B2 RuAl (Pm-3m), Nb substituting for Ru, 1 in 16
functional: r²SCAN
lattice constant a: 2.999 Å
mean distance from the doped site to its 8 nearest neighbours: 2.746 Å
change in volume per atom: 1.679 %

H6K2O6Pb (R-3, No. 148), indium atom occupying a lead lattice site, substitution level 1/4
functional: r²SCAN
lattice constant a: 6.631 Å
lattice constant c: 12.79 Å
mean distance from the doped site to its 6 nearest neighbours: 2.154 Å
change in volume per atom: -0.740 %

Sr3CoIrO6 (R-3c)
functional: r²SCAN
lattice constant a: 9.618 Å
lattice constant c: 11.01 Å
measured: a = 9.621, c = 11.154 Å (X-ray powder diffraction)

FeLa2LiO6 (R-3, No. 148), rhodium atom occupying an iron lattice site, substitution level 1/4
functional: r²SCAN
remark: not the ground state
lattice constant a: 5.485 Å
lattice constant c: 13.13 Å
mean distance from the doped site to its 6 nearest neighbours: 1.939 Å
change in volume per atom: 1.727 %

AuBaF6Ni (C2, No. 5)
functional: HSE
lattice constant a: 5.960 Å
lattice constant c: 5.476 Å
density: 5.431 g/cm³
mean distance to the nearest neighbour: 2.087 Å
mean distance from Ni to its 6 nearest neighbours: 2.031 Å

Al5Pd (I4/mcm, No. 140)
functional: r²SCAN
lattice constant a: 6.363 Å
lattice constant c: 9.951 Å

AuCsS (Cmcm, No. 63)
functional: HSE
lattice constant a: 7.099 Å
lattice constant b: 8.597 Å
lattice constant c: 6.964 Å

GaInO3 II, rhenium atom occupying a gallium lattice site, dopant: Re, 25%
functional: r²SCAN
lattice constant a: 3.349 Å
lattice constant c: 12.19 Å
mean distance from the doped site to its 5 nearest neighbours: 2.002 Å
change in volume per atom: 2.247 %

Ag2GeS3 (Cm, No. 8), magnesium atom occupying a silver lattice site, substitution level 1/12
functional: r²SCAN
lattice constant a: 6.969 Å
lattice constant b: 11.74 Å
lattice constant c: 6.581 Å
mean distance from the doped site to its 4 nearest neighbours: 2.471 Å
change in volume per atom: 0.322 %

CdGdPd (P-62m, No. 189), yttrium atom occupying a gadolinium lattice site, dopant: Y, 16.7%
functional: GGA-PBEsol
lattice constant a: 7.520 Å
lattice constant c: 3.899 Å
mean distance from the doped site to its 11 nearest neighbours: 3.147 Å
change in volume per atom: -0.218 %

RuSn2 (I4/mcm), Os substituting for Ru, 1 in 8
functional: r²SCAN
lattice constant a: 6.384 Å
lattice constant c: 5.771 Å
mean distance from the doped site to its 10 nearest neighbours: 2.812 Å
change in volume per atom: 0.105 %

KNaNbO5Sm (P4/nmm, No. 129)
functional: GGA-PBEsol
lattice constant a: 5.646 Å
lattice constant c: 8.241 Å

BBaCuSe3 (C2/m, No. 12)
functional: HSE
lattice constant a: 12.04 Å
lattice constant b: 6.903 Å
lattice constant c: 8.087 Å
density: 4.873 g/cm³
mean distance to the nearest neighbour: 2.236 Å
β of the conventional cell: 114.5 °

CN3V2W2 (Fmm2, No. 42)
functional: r²SCAN
lattice constant a: 5.487 Å
lattice constant b: 5.656 Å
lattice constant c: 9.743 Å

Li4O5Te (P-1, No. 2), lead atom occupying a lithium lattice site (site 2 of 5), substitution level 1/16
functional: r²SCAN
lattice constant a: 5.203 Å
lattice constant b: 5.332 Å
lattice constant c: 8.356 Å
mean distance from the doped site to its 4 nearest neighbours: 2.418 Å
change in volume per atom: 12.64 %

4H-silicon carbide, rhenium atom occupying a silicon lattice site (site 1 of 2), substitution level 1/16
functional: r²SCAN
lattice constant a: 3.100 Å
lattice constant c: 10.15 Å
mean distance from the doped site to its 4 nearest neighbours: 1.996 Å
change in volume per atom: 2.194 %